{"formula": "MgZnAl4O8", "sg": "P1", "case": "Sn substituting for Al (site 4 of 4), 1 in 8", "xc": "GGA-PBE", "unit-cell parameter a [Å]": 3.162, "b lattice parameter [Å]": 5.479, "c [Å]": 8.693, "average distance from the dopant site to its 6 nearest neighbors [Å]": 2.231, "change in average atomic volume [%]": 4.717}
{"formula": "h-WO3", "sg": "P6/mmm", "xc": "GGA-PBE", "unit-cell parameter a [Å]": 7.459, "c [Å]": 3.834, "experiment": "a = 7.298, c = 3.899 Å (diffraction)"}
{"formula": "Al2NP", "sg": "P3m1", "case": "Se-on-P substitution, 25% Se substitution", "xc": "GGA-PBEsol", "unit-cell parameter a [Å]": 3.465, "c [Å]": 5.861, "average distance from the dopant site to its 4 nearest neighbors [Å]": 2.419, "change in average atomic volume [%]": 1.972}
{"formula": "Zr2CN", "sg": "P4/mmm", "case": "Hf-on-Zr substitution (next to 6 C), 4.17% Hf substitution", "xc": "GGA-PBE", "unit-cell parameter a [Å]": 3.287, "c [Å]": 13.98, "average distance from the dopant site to its 6 nearest neighbors [Å]": 2.332, "change in average atomic volume [%]": -0.148}
{"formula": "LaYNb2O8", "sg": "C2", "xc": "GGA-PBE", "unit-cell parameter a [Å]": 7.322, "b lattice parameter [Å]": 11.38, "c [Å]": 5.218}
{"formula": "β-tin Si", "sg": "I41/amd", "xc": "GGA-PBEsol", "unit-cell parameter a [Å]": 4.769, "c [Å]": 2.643}
{"formula": "wurtzite HgS", "xc": "GGA-PBEsol", "unit-cell parameter a [Å]": 4.167, "c [Å]": 6.795, "crystallographic density Dx [g cm⁻³]": 7.564, "mean nearest-neighbour distance [Å]": 2.547, "shortest interatomic distance d_min [Å]": 2.547, "experiment": "HgS (phase not stated): density = 8.1 g/cm³ (given as specific gravity)"}
{"formula": "Y2C electride", "sg": "R-3m", "xc": "r²SCAN", "unit-cell parameter a [Å]": 3.619, "c [Å]": 18.38, "crystallographic density Dx [g cm⁻³]": 4.537, "mean nearest-neighbour distance [Å]": 2.486, "shortest interatomic distance d_min [Å]": 2.486, "experiment": "a = 3.616, c = 17.965 Å"}